Within PBE, a Cl-for-S substitution (ClS) in CsLaS2 in No. 166 (site fraction 1/14) is found to have a lattice parameter along the a axis of 4.346 angstrom, a lattice constant c of 24.20 angstrom, an average of the 3 shortest interatomic distances from the doping site of 3.114 angstrom and a ΔV_atom/V_atom of -0.284 %.
A neutral Si vacancy in Ge3Si in R3m (28-atom cell, Ge-rich) was studied in PBEsol, where its defect formation energy equals 2.6 eV.
Within EAM (force field), D023 ZrAl3 in I4/mmm is found to have a cell volume per atom of 18 Å3/atom. As measured, ZrAl3 (I4/mmm) has a volume of 17.26 Å³/atom (diffraction).
ordered Ta0.5Nb0.5N in No. 44 was studied in PET-MAD-S 1.6 (machine-learned potential), where its bulk elastic modulus equals 272 GPa.
Within LDA, WTaO4 in No. 113 is found to have a N(E) within ~0.4 eV of EF of 0.383 states/eV per atom.
Within PBE, Mg3Sn2PbS3Se3 in No. 8 is found to have a density ρ of 5.028 g/cc, a mean nearest-neighbor separation of 2.761 angstrom, a lattice parameter along the a axis of 6.952 angstrom, a lattice parameter b of 12.04 angstrom, a lattice constant c of 7.098 angstrom and a conventional unit cell angle β of 109.0 deg.
Within PET-OMat-S+D3(BJ) (machine-learned potential), the (110) surface plane of InSb (14.1 Å slab) is found to have a surface energy γ of 0.5 J/m².
Within PBE+D3(BJ), Bi substituting for Sn in SnMoS4 in P-6m2 (under -2% of biaxial strain in the (0001) plane, 1 in 4) (remark: doubtful) is found to have a net spin magnetization integrated over the cell of 0.327 μB and a largest on-site spin moment of 0.031 μB.